Computed values

compound & space group & system & method & remark & result & experimental value \\
\hline
NaCl-type AgCl & - & relaxed from P21/m & SevenNet-l3i5 (machine-learned potential) & - & total energy with respect to the NaCl-type structure 0.00 meV/atom & - \\
tetragonal LiPd2Sn2 & #129 & - & SevenNet-0 (machine-learned potential) & - & formation energy per atom -0.4 eV per atom & - \\
trigonal Pd6SiGe2 & #143 & +1.6% (0001) biaxial strain & PBE & - & cell volume per atom 15 Å³/atom & - \\
trigonal GaAl2PAs2 & #156 & -1.5% uniaxial strain parallel to [0001] & PET-MAD-S 1.6 (machine-learned potential) & - & cell volume per atom 22 Å³/atom & - \\
tetragonal Ni2GaAl & #123 & +2% (110) biaxial strain & SCAN & - & DOS near EF (about ±0.2 eV) 0.444 states/eV per atom; mean Fermi speed 6.573 10⁵ m/s & - \\
rhombohedral Cd2SSe & #160 & - & PET-OMat-S (machine-learned potential) & without LO-TO splitting & highest Γ-point phonon frequency 246 cm⁻¹ & - \\
WMo3O12 & Pm & - & rev-vdW-DF2 & - & electron effective mass 0.87 mₑ & - \\
C15 ZrW2 & - & - & PW91 & - & DOS near EF (about ±0.2 eV) 0.475 states/eV per atom & - \\
tetragonal Ba2TiSnO6 & #123 & - & PBEsol+U & - & electron effective mass 0.29 mₑ & - \\
orthorhombic WGeSi & #65 & +1.2% (001) biaxial strain & PBE & - & unit-cell parameter a 4.710 Å; lattice parameter b 8.172 Å; c lattice constant 4.630 Å; theoretical density 10.61 g/cm³; average nearest-neighbour interatomic distance 2.659 Å; minimum first-shell coordination distance d_min of Si 2.623 Å & - \\
trigonal NbMoN2 & #164 & -3% uniaxial strain parallel to [0001] & r2SCAN & - & DOS near EF (about ±0.2 eV) 0.383 states/eV per atom; mean Fermi speed 6.121 10⁵ m/s; applied uniaxial stress (σ > 0 for tension) -21.57 GPa & - \\
orthorhombic MgZnSSe & #25 & +2% uniaxial deformation along [001], cell otherwise fixed & PBEsol+SOC & - & hole effective mass (harmonic mean over directions) 0.404 mₑ & - \\
orthorhombic CdHg2S3 & #21 & - & MACE-MPA-0 (machine-learned potential) & - & cell volume per atom 27 Å³/atom & - \\
bct Sn & I4/mmm & - & GFN1-xTB (tight binding) & doubtful: it relaxed to a cell whose proportions differ from the given one's by over 8% & cell volume per atom 20 Å³/atom & volume = 29.51 Å³/atom (diffraction) \\
BVC2 & R3m & - & PBE & - & formation energy per atom 0.4 eV per atom & - \\
tetragonal GeSi9 & #119 & - & PW91 & - & electron effective mass 0.27 mₑ & - \\